compound & symmetry & case & functional & remark & result & measured \\
\hline
BaPI & Cc & +2.4% biaxial strain in the (010) plane & DFT-PBE & - & longest distance from I to its first shell of neighbours 2.635 Å; strain normal to the (010) plane -2.639 % & - \\
CdS & P6$_3$mc, No. 186 & - & PBE0@PBE & - & theoretical band gap 2.8 eV & CdS (sphalerite, F-43m): band gap = 2.4 eV \\
InGa4AlN6 & Cm & +1% uniaxial strain along [100] & DFT (LDA) & - & longest distance from In to its first shell of neighbours 2.109 Å; mean transverse strain -0.273 % & - \\
TiInN2 & C2/m & - & MACE-MPA-0 (machine-learned potential) & - & volume 11 Å³/atom & - \\
Mg6SSe5 & R3 & - & SevenNet-l3i5 (machine-learned potential) & - & shear modulus (Hill average) 17.68 GPa; Young's modulus (Hill average) 47.04 GPa; elastic constant C11 71.83 GPa; elastic constant C12 37.23 GPa; elastic constant C13 31.22 GPa; elastic constant C33 74.16 GPa & - \\
AuCu$_2$SbO$_4$ & P2/m, No. 10 & - & RPBE & - & volume 15 Å³/atom & - \\
B2 IrAl & Pm$\bar{3}$m, No. 221 & - & DFT-PBE & - & bulk modulus 237 GPa & - \\
RhNiAl$_2$ & P4/mmm, No. 123 & -2.4% biaxial strain in the (001) plane & PET-OMat-S (machine-learned potential) & - & energy relative to the unstrained cell 7.031 meV/atom; mean in-plane stress, positive in tension -3.806 GPa & - \\
Tl$_2$Fe$_2$Ge$_2$O$_7$ & Ama2, No. 40 & - & PBE+U & - & volume 16 Å³/atom & - \\
Zn$_3$Se$_2$Te & Imm2, No. 44 & - & SevenNet-l3i5 (machine-learned potential) & without LO-TO splitting & highest zone-center phonon 202 cm-1 & - \\
HfZr$_3$O$_8$ & P4/mmm, No. 123 & - & DFT-PBEsol & - & volume 11 Å³/atom & - \\
NaLiTaNbO$_6$ & R3, No. 146 & - & PW91 & - & formation energy -2.7 eV/atom & - \\
Bi$_2$CdS$_4$ & I$\bar{4}$2d, No. 122 & - & HSE06@PBE & - & theoretical smallest direct gap 1.858 eV & - \\
Ru$_2$CoNiSi$_8$ & R3m, No. 160 & - & DFT-PBE & - & volume 14 Å³/atom & - \\
PbSn4S5 & I4/mmm & - & PW91 & doubtful: it includes the strain energy of another functional's geometry & formation energy -0.4 eV/atom & - \\
Hg$_2$NBr & R3m, No. 160 & - & PET-OMat-S+D3(BJ) (machine-learned potential) & - & lowest optical phonon at the zone centre (negative if imaginary) 16.05 cm⁻¹ & - \\
Co$_2$NiCu & Pmm2, No. 25 & -3.6% biaxial strain in the (001) plane & DFT-PBE & - & magnetic moment 0.9 μB/atom & - \\
VMoN$_2$ & P4/mmm, No. 123 & - & DFT-PBE & - & volume 10 Å³/atom & - \\
cubic double perovskite Pb$_2$LuNbO$_6$ & - & - & PBE+rVV10L & doubtful: it includes the strain energy of another functional's geometry & formation energy -2.4 eV/atom & - \\
HfGeSi$_2$O$_8$ & P1, No. 1 & - & MACE-MPA-0 (machine-learned potential) & - & volume 10 Å³/atom & - \\
FeTe & Cmme, No. 67 & +1.2% biaxial strain in the (001) plane & rev-vdW-DF2 & - & magnetic moment 0.0 μB/atom & - \\
FeO & P4$_2$/mmc, No. 131 & on the lattice of CuO & DFT-PBE & - & density of states within about 0.2 eV of the Fermi level 1.266 states/eV per atom; mean Fermi velocity 1.667 10⁵ m/s; spin polarisation near the Fermi level -50.92 %; largest spin moment on one atom 2.617 μB & FeO (Fm-3m): ordered moment = 4.03 μB (for Fe, for the composition Fe₀.₉₉O, at 8 K, by neutron diffraction, on a powder) \\
MgGeO$_3$ & R32, No. 155 & at 8 GPa & DFT-PBE & - & static dielectric constant 11 & MgGeO3 (Pbca) at ambient pressure: static permittivity = 6.8 (polycrystal, microwave dielectric measurement) \\
SnSi$_3$O$_8$ & C2, No. 5 & - & DFT-PBEsol & - & shortest distance from Sn to its first shell of neighbours 1.940 Å; longest distance from Sn to its first shell of neighbours 1.948 Å & - \\